[r2SCAN] GaPd6Sr2As (R-3m): ε2^inter(3 eV) = 9.8, ε2^inter(5 eV) = 4.3
[r2SCAN] ScCuOSe (P4/nmm): Se-site Vzz = 7.78 ×10²¹ V/m², EFG asymmetry (Se) = 0.00
[r2SCAN] NbBO4 (I41/amd): Nb-site Vzz = -2.34 ×10²¹ V/m², EFG asymmetry (Nb) = 0.00, absolute value of the nuclear quadrupole coupling constant of niobium = 18.1 MHz, highest pure quadrupole resonance frequency of niobium = 3.01 MHz, B-site Vzz = -0.072 ×10²¹ V/m², EFG asymmetry (B) = 0.00
[r²SCAN+U] AlFeMn2O6 (P1): bulk modulus K = 199 GPa
[r2SCAN] Sn2Ni2NbSc (Pmn21): effective mass of electrons = 0.80 m₀
[r2SCAN] Cu2Zr3Hf (P4mm): Hf-site Vzz = 2.21 ×10²¹ V/m², EFG asymmetry (Hf) = 0.00, absolute value of the nuclear quadrupole coupling constant of hafnium = 180 MHz, highest pure quadrupole resonance frequency of hafnium = 38.5 MHz
[r2SCAN] CuPd2Mn (P4/mmm): real part of the relative permittivity at 633 nm = 1.3, imaginary part of the relative permittivity at 633 nm = 29
[r²SCAN+rVV10] gadolinium polonide (GdPo) (P-6m2): λ_dip (reflectance) = 390 nm, reflectance R(λ_dip) = 33 %
[HSE06] Sn2CeNa3Se6 (C2/m): highest Ce on-site moment magnitude within atom-centered spheres = 0.99 μ_B
[r2SCAN] Ti8O2N3 (C2/m): CIELAB lightness L* = 82, colour parameter a* = -1, b* coordinate in CIELAB colour space = 1, C*ab = 1
[r²SCAN+rVV10] GaNiTe (R-3m): formation energy = -0.3 eV atom⁻¹
[r2SCAN] Ba8PdAu2P (P2/m): P-site Vzz = 0.24 ×10²¹ V/m², EFG asymmetry (P) = 0.79
[r2SCAN] HoZn2 (Imma): bulk modulus K = 76 GPa
[r2SCAN] CaCu5-type Cu5Sr: cell volume per atom = 16 A^3/atom; vs expt.: volume 16.21 Å³/atom (diffraction)
[r²SCAN+U] Fe4Cu2CaBa4F28 (C2): computed E_gap = 0.8 eV
[r2SCAN] CoLiRb2H6 (P-3m1): shear modulus = 12.4 GPa, Young modulus = 30.7 GPa, Poisson coefficient = 0.24, calculated density = 2.90 g/cm^3, bulk modulus B = 19.5 GPa, A^U = 2.5